Computed values

Rh₃W (Pmmn)
functional: SevenNet-l3i5 (machine-learned potential)
atomic volume: 14.6 Å³/atom
expt.: Rh3W (P63/mmc): volume = 14.00 Å³/atom (diffraction)